Ba3Fe3Se7 (P63mc): calculated and measured properties

### Volume
| source | value | notes |
|---|---|---|
| r²SCAN+rVV10 | 28.82 Å³/atom | calculated |
| expt. | 28.92 Å³/atom | diffraction |